DFT results

| Compound | Symmetry | Case | Theory | Remark | Result | observed |
|---|---|---|---|---|---|---|
| niobium-doped WS2 with a dopant concentration of 10^20.5 cm⁻³, grown at 1100 °C and anion share 0.9 | - | - | HSE06 defect energies with mass action | - | base-10 logarithm of the hole concentration per cm³ 20.50; chemical-potential supersaturation -0.134 eV | - |
| strontium lanthanum gallate (SrLaGaO4) | I4mm | - | HSE06 | - | total magnetic moment per atom 0.00 Bohr magnetons per atom | - |
| NaZr4Se5 | P63/mmc | (0001)-oriented surface | r²SCAN | - | γ_surf 0.85 J/m^2 | - |
| 10 µm thick 3C-SiC layer doped at 3.5 × 10¹⁵ cm⁻³ | - | - | Band-to-band tunnelling model with HSE06 gap and PBE momentum matrix elements | an upper limit | log10 of the tunneling current density at breakdown -20 A/cm² | - |
| Pd8Zn2P | P4/mmm | (001)-oriented surface | RPBE | - | E_ads(H) from RPBE -0.34 eV; E_ads(S) from RPBE -1.20 eV; RPBE adsorption energy of H relative to that of S 0.85 eV | - |
| threefold-coordinated F in 2.1 nm HfO2 on 1.6 nm SiO2 with a +0.25 V dipole | - | - | VASP (PBEsol, Makov-Payne) | - | E_b 0.000 eV; log10 of the gate threshold voltage drift in mV -0.636; log10 of the gate leakage current density in A/cm² -4.65; base-10 logarithm of the telegraph noise in µV 1.86 | - |
| aluminum chloride oxide (AlOCl) | Pmmn | - | r2SCAN+rVV10 | - | mean atomic volume 14.7 Å3/atom | volume 16.71 Å³/atom (diffraction) |
| B3 beryllium telluride | - | - | r2SCAN+rVV10 | - | total magnetic moment per atom 0.00 Bohr magnetons per atom | - |
| BaAcAl6H | Pm | - | r²SCAN | - | density 4.36 g cm⁻³; cohesive energy of the solid 3.63 eV/atom; DOS(E_F) 0.197 per eV per atom | - |
| strontium gallate (SrGa2O4) | P21/m | - | r²SCAN | - | total magnetic moment per atom 0.00 Bohr magnetons per atom | - |
| BiInO3 | Pnma | - | r²SCAN | - | formation energy from the elements -1.53 eV/atom | - |
| Pd grown at 400 K and 0.001 ML/s on Pd(100) under a strain of +2% | - | - | PBE | - | diffusion barrier on the terrace 0.750 eV | - |
| cadmium-doped InSe with a dopant concentration of 10^17.55 cm⁻³, grown at 650 °C and anion share 1 | - | - | Our DFT code (r2SCAN) | in holes, at the solubility limit | log10 of the maximum achievable doping in cm⁻³ 17.44 | - |
| orthorhombic lanthanum indium oxide | - | - | NEVPT2 | - | E(⁴T_2) of Cr³⁺ 1.98 eV; ⁴A2→⁴T1(F) transition energy of Cr³⁺ 2.98 eV | - |
| PdHg2 | P-3m1 | - | r²SCAN | - | mean atomic volume 19.7 Å3/atom | - |
| PdZnP | Pnma | - | r²SCAN | - | mean atomic volume 18.8 Å3/atom | - |